Simulation summary

With r2SCAN, we obtain for Ga12Zn2Ag5 (C2/m, #12) an electrons per atom (filled shells, Ag 4d) of 9.7, a band centre from the Fermi level (filled shells, Ag 4d) of -5.63 eV, an electrons per atom (filled shells, Zn 3d) of 10, a band centre from the Fermi level (filled shells, Zn 3d) of -7.56 eV, an electrons per atom (filled shells, Ga 4s) of 1.3 and a band centre from the Fermi level (filled shells, Ga 4s) of -6.00 eV.
With r2SCAN, we obtain for NbTaSc2C4 (P2/m, #10) a states at Fermi level with spin-orbit coupling of 0.13 per eV per atom and a cohesive energy with spin-orbit coupling of 7.33 eV/atom.
Calculations on YCsGeBr6 (P312, #149) with r2SCAN+rVV10 yield a volume of 40 Å³/atom.
Calculations on TmNd3Na4S8 (R-3m, #166) with r2SCAN shifted to the HSE06 gap yield a refractive index at 589 nm (across c) of 2.40 and a refractive index at 589 nm (along c) of 2.25.
Calculations on ThCrSe3 (Pnma, #62) with r2SCAN yield a calculated least direct gap of 0.47 eV and a calculated band gap with spin-orbit coupling of 0.38 eV.
Calculations on Sn4CuFe (I4/mcm, #140) with r2SCAN yield a states at Fermi level with spin-orbit coupling of 0.30 per eV per atom.
With r2SCAN+rVV10, we obtain for Bi3InBa3 (Pnma, #62) a mean Bader charge (Ba) of 1.27 e, a mean Bader charge (In) of 0.18 e and a mean Bader charge (Bi) of -1.33 e.
Calculations on Tl2NbBr6 (P21/c) with r2SCAN+rVV10 yield a magnetisation of 0.042 T.
Calculations on UPbAgS4 (Imma, #74) with HSE06 yield a calculated band gap of 1.2 eV.
Calculations on Sr2PdCu3Sb4 (P-4m2) with r2SCAN yield a mean Bader charge (Sr) of 1.42 e, a mean Bader charge (Pd) of -0.62 e, a mean Bader charge (Cu) of -0.15 e and a mean Bader charge (Sb) of -0.44 e.
With r2SCAN, we obtain for the 99Ru Mössbauer spectrum of RuSnFeO6 (P4_2nm, #102) an isomer shift against Ru metal (Ru) of 0.04 mm/s, a quadrupole coupling (Ru) of 0.27 mm/s, a field gradient Vzz (Ru) of 3.50 ×10²¹ V/m² and a field gradient's asymmetry (Ru) of 0.20.
With r2SCAN, we obtain for cadmium titanate (Pnma, #62) a distance to the next valence band of 0.01 eV.
Calculations on antimony phosphate (Pnma, #62) with r2SCAN + spin-orbit coupling yield a valence spin splitting of 0.00 meV, a valence spin splitting coefficient α of 0.00 eV Å, a conduction spin splitting of 0.00 meV and a conduction spin splitting coefficient α of 0.00 eV Å.
Calculations on IrPtO4 (Cmmm, #65) with HSE06 yield a calculated band gap of 0.1 eV.
Calculations on SnAlRu2 (P4/mmm, #123) with r2SCAN yield a colour CIELAB (L*) of 70, a colour CIELAB (a*) of -6, a colour CIELAB (b*) of -5 and a colour CIELAB (C*) of 8.
Calculations on AuSrSbTe3 (P2_1/m, #11) with r2SCAN+rVV10 yield a distance to the next valence band of 0.32 eV.
Calculations on U2S3I2 (C2/m, #12) with r2SCAN+rVV10 yield an energy of formation of -1.5 eV/atom.
Calculations on silicon arsenide (R-3m, #166) with r2SCAN+rVV10 shifted to the HSE06 gap yield a refractive index at long wavelengths of 3.17, an electronic permittivity of 10.1, a refractive index at 589 nm of 3.60, a birefringence at long wavelengths of 0.243, a birefringence at 589 nm of 0.187 and an onset of direct absorption at 1 per μm of 2.45 eV.
Calculations on Ti4CSe5 (C2/m, #12) with r2SCAN yield an interband ε2 (0.5 eV) of 11, an interband ε2 (0.75 eV) of 14, an interband ε2 (1 eV) of 14, an interband ε2 (1.25 eV) of 14, an interband ε2 (1.5 eV) of 15 and an interband ε2 (2 eV) of 12.
Calculations on GaMn2Zr3 (P4/mmm, #123) with r2SCAN yield a unscreened plasma energy of free electrons of 2.50 eV, a least unscreened plasma energy over polarisations of 1.77 eV, a lowest plasmon of 15.62 eV, a plasmonic quality −ε1/ε2 at 633 nm of 0.12, a sunlight absorbed by an opaque piece of 41 % and a daylight through a 10 nm film of 21 %.
With r2SCAN, we obtain for Nb5Te4 (I4/m, #87) an electrons per atom (filled shells, Nb 4d) of 4.5, a band centre from the Fermi level (filled shells, Nb 4d) of -2.60 eV, an electrons per atom (filled shells, Te 5s) of 1.6, a band centre from the Fermi level (filled shells, Te 5s) of -12.82 eV, an electrons per atom (filled shells, Te 5p) of 4.1 and a band centre from the Fermi level (filled shells, Te 5p) of -4.68 eV.
With r2SCAN, we obtain for the 121Sb Mössbauer spectrum of Au3CaSb2 (Immm, #71) a mean isomer shift against InSb of -0.76 mm/s.
Calculations on HgAg2SiTe4 (I-42m, #121) with r2SCAN+rVV10 yield an electrons per atom (filled shells, Ag 4d) of 9.9, a band centre from the valence band top (filled shells, Ag 4d) of -4.05 eV, an electrons per atom (filled shells, Hg 5d) of 10, a band centre from the valence band top (filled shells, Hg 5d) of -7.14 eV, an electrons per atom (filled shells, Si 3p) of 2.5 and an electrons per atom (filled shells, Te 5s) of 1.8.
Calculations on Ti3TeI4Br3 (P3m1, #156) with r2SCAN+U+rVV10 shifted to the HSE06 gap yield a refractive index at long wavelengths of 2.39, an electronic permittivity of 5.71, a refractive index at 589 nm of 2.74, a birefringence at long wavelengths of 0.140, a birefringence at 589 nm of 0.285 and an onset of direct absorption at 1 per μm of 2.21 eV.
Calculations on UMgRa2O6 (Fm-3m, #225) with r2SCAN shifted to the HSE06 gap yield an onset of direct absorption at 10 per μm of 4.75 eV, a direct absorption at 589 nm of 0.00 per μm and an efficiency of an ideal solar cell 0.5 μm thick by direct absorption of 0.1 %.
Calculations on Ni3CaB2 (P6/mmm, #191) with r2SCAN yield an energy of formation of -0.3 eV/atom.
With r2SCAN, we obtain for PtRh3V12 (Pmmm, #47) an electrons per atom (filled shells, V 3d) of 3.9, a band centre from the Fermi level (filled shells, V 3d) of -1.91 eV, an electrons per atom (filled shells, Rh 4d) of 8.2, a band centre from the Fermi level (filled shells, Rh 4d) of -3.84 eV, an electrons per atom (filled shells, Pt 5d) of 8.7 and a band centre from the Fermi level (filled shells, Pt 5d) of -5.08 eV.
Calculations on Zn2AuZr (F-43m, #216) with r2SCAN yield a colour CIELAB (L*) of 74, a colour CIELAB (a*) of 5, a colour CIELAB (b*) of 0.00 and a colour CIELAB (C*) of 5.
Calculations on Ag2SnGeS4 (Pmn21) with r2SCAN yield a hole mass (along a) of 0.20 m_e, a hole mass (along b) of 1.3 m_e and a hole mass (along c) of 7.0 m_e.
When LaBO3 (Pnma) is measured, the volume is 12.52 Å³/atom (diffraction). With r2SCAN, we obtain for lanthanum borate (Cmcm, #63) a volume of 13 Å³/atom.
Calculations on Ni7Ti3P4 (C2/m, #12) with r2SCAN yield a mean Bader charge (Ti) of 1.53 e, a mean Bader charge (Ni) of -0.14 e and a mean Bader charge (P) of -0.89 e.
With r2SCAN, we obtain for In5TiMg4 (P4/mmm, #123) a log moment slope with log volume of 1.64 and a hydrostatic bulk modulus of 54.4 GPa.